DFT results

With r2SCAN+U, we obtain for MnVSbO6 (Pbcn) a volume per atom of 11 Å³/atom. As measured, it has a volume of 11.01 Å³/atom (diffraction).
Calculations on Y2AgAl3 (R-3m) with r²SCAN yield a volume per atom of 20 Å³/atom.